{"compound": "Ag3IBr2", "space_group": "P-3m1", "method": "GFN1-xTB (tight binding)", "volume per atom [A^3/atom]": 26.4}
{"compound": "CdZnTeSe", "space_group": "I212121", "method": "PBE", "enthalpy of formation [eV atom⁻¹]": -0.55}
{"compound": "Ni4GePt", "space_group": "P-6m2", "method": "r2SCAN", "crystallographic density Dx [g/cc]": 11.53, "average nearest-neighbor distance [Å]": 2.402, "length of lattice vector a [Å]": 4.087, "lattice parameter c [Å]": 5.004, "mean bond length between the Pt site and its 11 nearest neighbours [Å]": 2.557}
{"compound": "Mn2PtPd", "space_group": "P4/mmm", "method": "LDA", "remark": "not the ground state", "DOS within ~0.2 eV of EF [states/eV per atom]": 0.584, "Fermi velocity averaged over the Fermi surface [10⁵ m/s]": 5.401, "spin polarisation in the vicinity of the Fermi level [%]": -41.07, "maximum local spin moment [μB]": 3.865, "lab value": "ordered moment 4.093 μB (L1_0 (CuAu-I type), Pt/Pd disordered, for Mn, 296 K, neutron powder diffraction)"}
{"compound": "Ca4CI4", "space_group": "I4/mmm", "method": "r²SCAN+D3(BJ)", "volume per atom [A^3/atom]": 29.2}
{"compound": "spinel cadmium aluminum selenide", "method": "PBEsol", "electron band mass [m_e]": 0.09}
{"compound": "Ge2BiSbTe5", "space_group": "R3m", "system": "+1.6% biaxial strain in the (0001) plane", "method": "rev-vdW-DF2", "strain along the (0001) plane normal [%]": -1.420}
{"compound": "Al3Ni2", "space_group": "R-3m", "system": "+1% biaxial strain in the (11-20) plane", "method": "PBEsol", "DOS within ~0.2 eV of EF [states/eV per atom]": 0.626, "strain energy per atom [meV atom⁻¹]": 1.783, "average in-plane stress (tensile positive) [GPa]": 2.018}
{"compound": "KNa2BN2", "space_group": "I4/mmm", "method": "r2SCAN", "crystallographic density Dx [g/cc]": 2.271, "average nearest-neighbor distance [Å]": 1.978, "length of lattice vector a [Å]": 4.202, "lattice parameter c [Å]": 10.26, "mean bond length between the Na site and its 4 nearest neighbours [Å]": 2.430, "lab value": "a = 4.236, c = 10.301 Å (X-ray powder diffraction)"}
{"compound": "TaW", "space_group": "Cmmm", "method": "PBE", "longitudinal sound velocity vl (polycrystalline) [km/s]": 4.418, "aggregate shear-wave velocity VS [km/s]": 2.053, "Debye temperature from elastic constants [K]": 267.4}
{"compound": "PbSiGe2", "space_group": "P3m1", "method": "optB86b-vdW", "DOS within ~0.2 eV of EF [states/eV per atom]": 0.227, "Fermi velocity averaged over the Fermi surface [10⁵ m/s]": 4.367}
{"compound": "Ti2CN", "space_group": "Pmmn", "system": "+0.8% uniaxial strain along [100]", "method": "MACE-MPA-0 (machine-learned potential)", "strain energy per atom [meV atom⁻¹]": 0.960, "σ (uniaxial, tension positive) [GPa]": 3.923}
{"compound": "NiFe", "space_group": "R-3m", "method": "RPBE", "magnetic moment per atom [μB/atom]": 1.55, "lab value": "Fe0.5Ni0.5 (alloy, Fm-3m): saturation moment per atom 1.65 μB (magnetisation)"}
{"compound": "HZO", "space_group": "Pmmn", "system": "+0.75% biaxial strain in the (001) plane", "method": "r2SCAN", "strain energy per atom [meV atom⁻¹]": 2.131, "average in-plane stress (tensile positive) [GPa]": 4.434}
{"compound": "SnWTe4", "space_group": "P-6m2", "system": "+3% biaxial strain in the (0001) plane", "method": "LDA", "theoretical E_gap [eV]": 0.00}
{"compound": "Sr2InSbS6", "space_group": "Pmm2", "method": "PBE", "DOS within ~0.2 eV of EF [states/eV per atom]": 0.032}
{"compound": "WMoO4", "space_group": "Cmmm", "system": "-0.75% uniaxial strain along [010]", "method": "PBE", "lowest zone-center optical phonon frequency (negative if imaginary) [cm⁻¹]": 135.6}
{"compound": "Nb3MoCo12", "space_group": "P4/mmm", "method": "PBE", "volume per atom [A^3/atom]": 11.8}
{"compound": "MgZn3O4", "space_group": "Cc", "method": "PBEsol", "volume per atom [A^3/atom]": 11.9}
{"compound": "orthorhombic tridymite (silicon dioxide)", "space_group": "C222_1", "system": "-0.75% uniaxial strain along [100]", "method": "PBE+D3(BJ)", "volume per atom [A^3/atom]": 14.5, "lab value": "unstrained SiO2 (C2221): volume 15.08 Å³/atom (diffraction)"}
{"compound": "OsAgS3", "space_group": "R3c", "system": "+1% biaxial strain in the (0001) plane", "method": "PBE", "DOS within ~0.2 eV of EF [states/eV per atom]": 0.713, "strain energy per atom [meV atom⁻¹]": 1.217, "average in-plane stress (tensile positive) [GPa]": 1.031}
{"compound": "As2Sb2S3Te3", "system": "sheet", "method": "PBEsol", "theoretical E_gap [eV]": 0.23}
{"compound": "CaOsS3", "space_group": "Pnma", "method": "PBE", "crystallographic density Dx [g/cc]": 5.803, "average nearest-neighbor distance [Å]": 2.472, "length of lattice vector a [Å]": 6.609, "b lattice parameter [Å]": 9.082, "lattice parameter c [Å]": 6.226, "minimum pair distance r_min around Os sites [Å]": 2.406}
{"compound": "BaAlBO3F2", "space_group": "P-62c", "system": "+0.75% uniaxial strain along [0001]", "method": "HSE06@PBE", "theoretical E_gap [eV]": 8.24, "lab value": "unstrained BaAlBO3F2 (P-62c): optical gap 7.52 eV (UV absorption edge)"}
{"compound": "CuScTe2", "space_group": "R-3m", "method": "PBEsol", "crystallographic density Dx [g/cc]": 6.514, "average nearest-neighbor distance [Å]": 2.820, "length of lattice vector a [Å]": 4.029, "lattice parameter c [Å]": 19.79, "mean bond length between the Sc site and its 6 nearest neighbours [Å]": 2.917}
{"compound": "TaRuCo2", "space_group": "P4/mmm", "method": "LDA (VWN)", "DOS within ~0.2 eV of EF [states/eV per atom]": 1.090, "Fermi velocity averaged over the Fermi surface [10⁵ m/s]": 3.126}
{"compound": "Ag3Au5", "space_group": "I4/mmm", "system": "+2% biaxial strain in the (110) plane", "method": "EAM (force field)", "volume per atom [A^3/atom]": 16.9}
{"compound": "silver aluminium telluride", "space_group": "I-42d", "system": "+0.75% biaxial strain in the (001) plane", "method": "PBE", "electron band mass [m_e]": 0.10}
{"compound": "Cd8SSe7", "space_group": "Pm", "system": "+2.25% shear strain between [100] and [001]", "method": "PET-OMAD-S+D3(BJ) (machine-learned potential)", "strain energy per atom [meV atom⁻¹]": 0.534, "σ_shear [GPa]": 0.274}
{"compound": "WSeTe", "system": "atomically thin sheet", "method": "HSE06", "remark": "doubtful", "E_vac − E_CBM [eV]": 2.94}
{"compound": "2H delafossite copper gallium oxide", "method": "GW (G0W0 from PBEsol)", "theoretical minimum direct band gap [eV]": 2.979, "lab value": "CuGaO2 (Pna21): optical gap 1.47 eV (at an unstated temperature, by diffuse reflectance, on a powder)"}
{"compound": "Sc2Pb2S5", "system": "atomically thin sheet", "method": "HSE06", "VBM depth below vacuum [eV]": 6.57}